- Al$_8$As$_3$Sb$_5$ [R3m, rhombohedral], at 8 GPa: r2SCAN average volume per atom 24.3 Å^3/atom
- LaY5As6 [C2/m], -1% biaxial strain in the (010) plane: PET-MAD-S 1.6 (machine-learned potential) average volume per atom 25.1 Å^3/atom
- CBr$_2$Se$_4$ [Pna2$_1$, orthorhombic], at 0.5 GPa: r²SCAN+D3(BJ) average volume per atom 26.0 Å^3/atom; vs lab value: CBr2Se4 (Pna21) at ambient pressure: volume 26.82 Å³/atom (diffraction)
- OsPt$_4$Ni$_3$ [I4/mmm, tetragonal]: r²SCAN+rVV10 average volume per atom 13.4 Å^3/atom
- Zn$_2$Pb$_3$SnS$_6$ [P3m1, trigonal]: PET-MAD-S 1.6 (machine-learned potential) (remark: doubtful: it relaxed to a cell whose proportions differ from the given one's by over 8%) average volume per atom 25.3 Å^3/atom
- WRhCoCu [F$\bar{4}$3m, cubic]: r2SCAN average volume per atom 13.1 Å^3/atom
- C$_3$H$_3$BrN$_2$O$_3$ [P2$_1$/m, monoclinic], -0.5% biaxial strain in the (001) plane: HSE06+D3 average volume per atom 12.2 Å^3/atom
- Cu$_2$MnSiSe$_4$ [I$\bar{4}$2m, tetragonal]: MACE-MPA-0 (machine-learned potential) average volume per atom 22.1 Å^3/atom
- MoPt$_4$ [I4/mmm, tetragonal]: PBEsol+D3(BJ)-ATM average volume per atom 14.7 Å^3/atom
- NaCdSi [P4/nmm, tetragonal]: MACE-MPA-0 (machine-learned potential) average volume per atom 24.2 Å^3/atom
- Cu$_2$CoTiSe$_4$ [I$\bar{4}$2m, tetragonal]: PBEsol average volume per atom 20.7 Å^3/atom
- Ti$_2$CoSi$_2$ [P4/mbm, tetragonal]: SevenNet-0 (machine-learned potential) average volume per atom 13.7 Å^3/atom
- CdHg$_3$Mg$_4$S$_2$Se$_6$ [Cm, monoclinic], +2% uniaxial strain along [010]: r2SCAN average volume per atom 27.1 Å^3/atom
- K$_3$Rb$_3$H$_4$Cl$_2$ [C2, monoclinic]: vdW-DF2 average volume per atom 28.8 Å^3/atom
- KNaTl2Cl8 [I-4], -3% uniaxial strain along [100]: PBEsol average volume per atom 27.9 Å^3/atom
- Ta2TiGe3C6 [P3m1]: r2SCAN average volume per atom 12.9 Å^3/atom
- Na2TiFCl4 [P4/mmm]: PBEsol average volume per atom 22.5 Å^3/atom
- In$_5$BiSe$_4$ [Immm, orthorhombic]: r2SCAN average volume per atom 26.4 Å^3/atom
- Sc$_4$CdCu$_2$Zn [R$\bar{3}$m, rhombohedral]: PET-MAD-S 1.6 (machine-learned potential) average volume per atom 18.5 Å^3/atom
- AgCuO2 [P21/c]: r2SCAN average volume per atom 11.6 Å^3/atom; vs lab value: volume 11.88 Å³/atom (diffraction)
- ZrTeSe$_4$ [C2/m, monoclinic]: PET-OMat-S+D3(BJ) (machine-learned potential) average volume per atom 25.9 Å^3/atom
- AsSe$_2$ [P$\bar{3}$m1, trigonal]: AM05 average volume per atom 21.2 Å^3/atom
- Zr3Ru3Si2Ge [P-62c]: PET-OMAD-S (machine-learned potential) average volume per atom 15.7 Å^3/atom
- CsHgZnSe$_2$ [Cmme, orthorhombic]: PBEsol average volume per atom 31.2 Å^3/atom
- Ti$_3$Nb$_3$Ge$_4$ [Amm2, orthorhombic], -2% biaxial strain in the (001) plane: PBEsol average volume per atom 15.5 Å^3/atom
- PdIn$_3$Bi$_3$ [I4mm, tetragonal]: r2SCAN average volume per atom 26.5 Å^3/atom
- Ag$_4$TeO$_4$S [P2$_1$3, cubic]: PBEsol average volume per atom 16.1 Å^3/atom
- MoPd$_7$ [P$\bar{6}$m2, hexagonal]: MS-B86bl average volume per atom 14.7 Å^3/atom
- Ta$_2$Ti$_2$BiSb [I4mm, tetragonal]: PET-MAD-S 1.6 (machine-learned potential) average volume per atom 20.8 Å^3/atom
- CdHg$_2$S$_2$Se [Cmc2$_1$, orthorhombic], at 4.5 GPa: r2SCAN average volume per atom 25.3 Å^3/atom
- NbMoPt6 [P4/mmm]: PBEsol average volume per atom 15.3 Å^3/atom
- ZrHf$_2$N [P4/nmm, tetragonal]: HSE06 average volume per atom 17.5 Å^3/atom